r2SCAN gives MoN (P63/mmc) a volume of 10 Å³ per atom. In experiments on MoN (P63mc), the volume is 10.01 Å³/atom (diffraction).

rev-vdW-DF2 gives Al2S2IBr (Cm) (+2.4% shear strain between [010] and [100]) a calculated smallest direct gap of 1.686 eV.

PET-OMat-S (machine-learned potential) gives MnSn2 (P4/mmm) (remark: not the ground state) a lowest optical phonon at the zone centre (negative if imaginary) of 67.92 cm⁻¹.

vdW-DF-cx gives SrRhF6 (R-3) (lattice fixed to that of CaRhF6) a net magnetic moment of 0.1 μB per atom.

SevenNet-l3i5 (machine-learned potential) predicts that MnGa12 (Im-3) has a volume of 18 Å³ per atom.

PET-OMat-S (machine-learned potential) gives LiRuCl6 (P-1) a volume of 24 Å³ per atom.

LDA predicts that ScNaTe2 (R3m) (lattice fixed to that of ScAgTe2) has a calculated band gap of 0.9 eV. In experiments on unstrained ScNaTe2 (R-3m), the band gap is 1.2 eV (powder, optical absorption).

LDA gives La3TlZn2 (P-3m1) (remark: doubtful: it includes the strain energy of another functional's geometry) a formation energy of -0.3 eV per atom.

r2SCAN+D3(BJ) predicts that TiSnS4 (P3m1) (ε_biax = -2% in the (0001) plane) has a volume of 21 Å³ per atom.

r2SCAN predicts that ScGaAl2N4 (Cm) (uniaxially strained by -1% along [001]) has an energy relative to the unstrained cell of 0.850 meV/atom and a uniaxial stress, positive in tension of -2.221 GPa.

PBEsol gives Ni3Ag (Pmm2) a density of states within about 0.4 eV of the Fermi level of 1.496 states/eV per atom, a spin polarisation near the Fermi level of -58.61 %, a highest zone-centre vibration of the computed cell of 308.3 cm⁻¹ and a largest spin moment on one atom of 0.571 μB.

PET-MAD-S 1.6+D3(BJ) (machine-learned potential) gives Ga4Te2SeS (R3m) a formation energy of -0.5 eV per atom.

PBEsol gives NaFeO6Br (P312) (remark: without LO-TO splitting) a highest zone-center phonon frequency of 692 cm⁻¹.

HSE06 predicts that AuPbCl3 (Pm) (lattice fixed to that of AgPbCl3) has a calculated smallest direct gap of 4.474 eV.

vdW-DF3-opt1 gives LaIrH6 (R-3m) (ε_biax = +1.2% in the (11-20) plane) an energy relative to the unstrained cell of 1.224 meV/atom and a mean in-plane stress, positive in tension of 1.825 GPa.

r2SCAN predicts that Sc2H2O2SeS (Pm) (remark: without LO-TO splitting) has a highest zone-center phonon frequency of 3389 cm⁻¹.

PBEsol gives PbHg2MgTe2S2 (C2) a formation energy of -0.4 eV per atom.

PBEsol gives AuSeO3 (P21/m) a formation energy of -0.2 eV per atom.

PBEsol predicts that gamma′-TiNi3 has a volume of 11 Å³ per atom. Measurements on TiNi3 (P63/mmc) find a volume of 11.67 Å³/atom (diffraction).

vdW-DF3-opt2 predicts that Bi3InSe6 (R3m) has a volume of 28 Å³ per atom.

HSE06 gives MnV4W (F-43m) a density of states within about 0.2 eV of the Fermi level of 0.488 states/eV per atom, a spin polarisation near the Fermi level of 74.80 % and a largest spin moment on one atom of 4.082 μB.

PET-OMAD-S (machine-learned potential) predicts that BaCaC4N4S4 (C2) has a lowest optical phonon at the zone centre (negative if imaginary) of 33.08 cm⁻¹.

AM05 predicts that AuAg4 (Immm) has a lowest optical phonon at the zone centre (negative if imaginary) of 54.12 cm⁻¹.

PBEsol predicts that K2AgIrCl6 (P-3m1) has a volume of 27 Å³ per atom.

r2SCAN+D3(BJ) predicts that GaZn2SbSO5 (P1) has a calculated band gap of 1.1 eV.

TM gives SrGeF6 (Fm-3m) (ε_biax = +2.4% in the (111) plane) an energy relative to the unstrained cell of 1.538 meV/atom and a mean in-plane stress, positive in tension of 0.610 GPa.

r2SCAN predicts that Hf2TiSi6 (C222) has a volume of 15 Å³ per atom.

PBEsol predicts that CoPtF6 (R-3) (ε_biax = -0.8% in the (10-10) plane) has a net magnetic moment of 0.4 μB per atom.

PET-OMat-S+D3(BJ) (machine-learned potential) gives In2Al2N3P (Cm) (uniaxially strained by +0.5% along [001]) an energy relative to the unstrained cell of 0.163 meV/atom and a uniaxial stress, positive in tension of 0.727 GPa.

HISS predicts that Mg2GeO4 (Imma) has a calculated band gap of 6.2 eV. In experiments on Mg2GeO4 (spinel, Fd-3m), the optical gap is 5.1 eV (film, spectroscopic ellipsometry).

HSE06 gives GeS2 (I-42d) (P = 4 GPa) a calculated smallest direct gap of 3.553 eV.

rSCAN predicts that BaInAs (P3m1) has a mean electron effective mass of 0.49 electron masses.